First-principles data

When L12 TaCo3 in Pm-3m is calculated with AM05, the calculated band gap is 0.00 eV.
Experiment gives unstrained Sr2TiO4 (I4/mmm) a band gap of 3.52 eV (powder, 295 K, diffuse reflectance). We ran HSE06 hybrid DFT on Ruddlesden-Popper Sr2TiO4 in I4/mmm (-2% biaxial strain in the (001) plane) and found that its calculated band gap is 3.59 eV.
When CsO3Cl in R3m is calculated with MS2, the calculated smallest direct gap is 5.782 eV.
In experiments on PtS (tetragonal, B17, P42/mmc), the band gap is 0.64 eV (polycrystal, thermal gap, p-type). When tetragonal PtS (-0.75% uniaxial strain along [001]) is calculated with HSE06 hybrid DFT, the calculated smallest direct gap is 1.855 eV.
When WRuN in R3m is calculated with WC, the density of states within about 0.2 eV of the Fermi level is 0.481 states/eV per atom and the mean Fermi velocity is 3.496 10⁵ m/s.
We ran GGA-PBEsol on MgZnO2 in P4/mmm (-1.2% biaxial strain in the (001) plane) and found that its bulk modulus is 184 GPa.
We ran GGA-PBE on ScInN2 in P-4m2 (+0.5% biaxial strain in the (001) plane) and found that its hole mass (harmonic mean over directions) is 1.186 m_e, its energy relative to the unstrained cell is 0.252 meV/atom and its mean in-plane stress, positive in tension is 0.637 GPa.
When SrGaSiH in P3m1 is calculated with PBE+D3(BJ) (remark: doubtful: the gap is so narrow that the bands may be inverted), the electron effective mass is 0.28 electron masses.